Crystal & Space group & System & lab value & Theory & Remark & Result \\
\hline
CuHg2AlTe4 & Pmn21 & - & - & r²SCAN & - & electronic dielectric permittivity ε$_{el}$ (r2SCAN meta-GGA) 10.87 \\
K2CuP4O12 & Cc & - & volume = 13.70 Å³/atom (diffraction) & r²SCAN & - & volume 13.7 Å^3/atom \\
barium metatantalate & #162 & substitutional bismuth on the barium site (Bi$_\text{Ba}$) & - & the study of a defect in HSE06 (with r²SCAN's lattice and size correction) & - & donor level below the CBM (HSE06) 1.57 eV; defect acceptor charge transition level (CTL) relative to E$_{V}$ from the HSE06 hybrid functional 4.71 eV; HSE06 trap depth of the deepest defect level, relative to the nearest band edge 1.57 eV \\
Al1 Nd4 Se3 & #139 & - & - & r²SCAN+rVV10 & 4f moments left out & net spin moment 0.00 μB/atom \\
GaCaGeH & #156 & - & volume = 17.90 Å³/atom (diffraction) & r²SCAN & - & volume 17.5 Å^3/atom \\
SnZnCaS$_{4}$ & #43 & - & - & r²SCAN & - & enthalpy of formation -1.14 eV atom⁻¹ \\
hafnium zirconate & #14 & - & - & HSE06 & - & volume 12.7 Å^3/atom \\
Al$_{4}$Nb$_{2}$Zr & #139 & - & - & r²SCAN & - & mass per unit volume 5.20 g/cm³; energy above the lowest-energy combination of other phases 22 meV atom⁻¹; cohesive energy per atom 5.17 eV atom⁻¹; total DOS at the Fermi energy 0.20 per eV per atom \\
Ba7Ta16VO48 & P-31m & - & - & r²SCANh & - & calculated band gap 3.80 eV \\
Au$_{3}$BaGe (112) surface & #107 & - & - & r²SCAN & on the Ge side of (112), O next to Ba, H to Ge & dissociation barrier of adsorbed H$_{2}$O (r2SCAN) 1.05 eV; r2SCAN H$_{2}$O(g) dissociative chemisorption barrier 0.31 eV; r2SCAN transition-state energy for H$_{2}$O dissociation 0.311 eV \\
BCTSe & #40 & - & band gap = 1.72 eV (orthorhombic), density = 5.555 g/cm³ (orthorhombic, calculated from X-ray cell) & HSE06 & - & calculated smallest valence-to-conduction band separation at the same k-point 1.63 eV; calculated E$_{g}$^SOC 1.57 eV; mass per unit volume 5.39 g/cm³; energy above the lowest-energy combination of other phases -28 meV atom⁻¹ \\
SnBr$_{2}$F$_{2}$ & #15 & - & - & r²SCAN+rVV10 & - & enthalpy of formation -1.59 eV atom⁻¹ \\
Mg5Rh6Ge & Immm & - & - & r²SCAN & - & volume 14.4 Å^3/atom \\
Hg$_{2}$GeSe$_{4}$ & #82 & - & band gap = 1.17 eV (low-temperature tetragonal), density = 7.241 g/cm³ (low-temperature tetragonal, 150 K, calculated from lattice parameters, X-ray) & HSE06+D3 & - & calculated smallest valence-to-conduction band separation at the same k-point 1.29 eV; calculated E$_{g}$^SOC 1.15 eV; mass per unit volume 7.36 g/cm³; energy above the lowest-energy combination of other phases -31 meV atom⁻¹ \\
Pd3 Se4 Sm1 & #223 & - & - & r²SCAN & - & volume 21.6 Å^3/atom \\
Al$_{3}$VHf$_{2}$ & #166 & - & - & GGA-PBEsol & - & net spin moment 0.00 μB/atom \\
HfPd8 & I4/mmm & (110) surface & - & r²SCAN & on (110), with the saddle 0.77 eV below the gas & r2SCAN H$_{2}$S(g) dissociative chemisorption barrier 0.00 eV \\
Y2Ni4Ga3 & Cmce & (110) surface, no spin & - & r²SCAN & - & work function Φ 3.77 eV \\
strontium fluorosilicate & #166 & - & - & r²SCAN+rVV10 & - & elongation of the equilibrium morphology 1.7; ECS flatness 1; surface area fraction of the dominant form on the equilibrium crystal shape 72 %; weighted surface energy γ̄ (Wulff shape) 0.53 J/m^2; ΔE$_{f}$ (5 nm particle) -3.811 eV atom⁻¹; sphericity of the equilibrium crystal shape 0.87 \\
GaHgSbTe & #17 & - & - & r²SCAN+rVV10 & - & mass per unit volume 6.79 g/cm³; energy above the lowest-energy combination of other phases 61 meV atom⁻¹; cohesive energy per atom 2.40 eV atom⁻¹; total DOS at the Fermi energy 0.00 per eV per atom \\
lithium carbodiimide & #139 & - & - & r²SCAN & - & calculated band gap 4.06 eV \\
Bi$_{3}$La$_{10}$Te$_{3}$ & #189 & - & - & r²SCAN+rVV10 & - & enthalpy of formation -1.18 eV atom⁻¹ \\
OsGa$_{16}$La$_{7}$O$_{36}$ & #8 & - & - & r²SCAN & the magnetic order is undecided & max. atomic moment 0.54 μB; magnetization 0.02 T; ferromagnetic stabilization energy relative to the lowest competing magnetic order 0.0 meV per magnetic atom \\
Ag$_{4}$NaF$_{5}$ & #139 & - & - & r²SCAN+rVV10 & - & net spin moment 0.00 μB/atom \\
Fe2Co3Ga & P-3m1 & (10-14) surface & - & RPBE & - & work function Φ 4.58 eV \\
Al$_{2}$Sc$_{3}$B$_{2}$ & #65 & - & - & r²SCAN+rVV10 & the magnetic order is undecided & max. atomic moment 0.17 μB; magnetization 0.00 T; absolute DOS spin polarization at E$_{F}$ 0.00 %; ferromagnetic stabilization energy relative to the lowest competing magnetic order -6 meV per magnetic atom \\
MgBa$_{2}$O$_{3}$ & #15 & - & - & HSE06 & - & calculated smallest valence-to-conduction band separation at the same k-point 5.08 eV \\
O1-nickel(IV) oxide & - & substitutional copper on the nickel site (Cu$_\text{Ni}$) & - & r²SCAN+rVV10, against HSE06's band edges & - & donor level below the CBM 1.51 eV; acceptor level above the VBM 1.57 eV; deepest defect level measured from the nearest band edge 0.97 eV; defect-related photoluminescence (PL) peak energy 1.33 eV; classical carrier capture barrier ΔE$_{b}$ 2.40 eV \\
half-Heusler lithium zinc nitride & - & - & - & r²SCAN & - & lowest energy change on exchanging the positions of two dissimilar atoms 0.84 eV \\
lizardite-1T (Mg$_{3}$Si$_{2}$O$_{9}$H$_{4}$) & - & - & - & r²SCAN+rVV10 & - & bulk elastic modulus 79 GPa \\
AlZnAsS & #31 & - & - & HSE06 & - & enthalpy of formation -0.79 eV atom⁻¹ \\
GaFeO$_{4}$ & #14 & - & - & r²SCAN & - & G 108 GPa; Young's modulus 276 GPa \\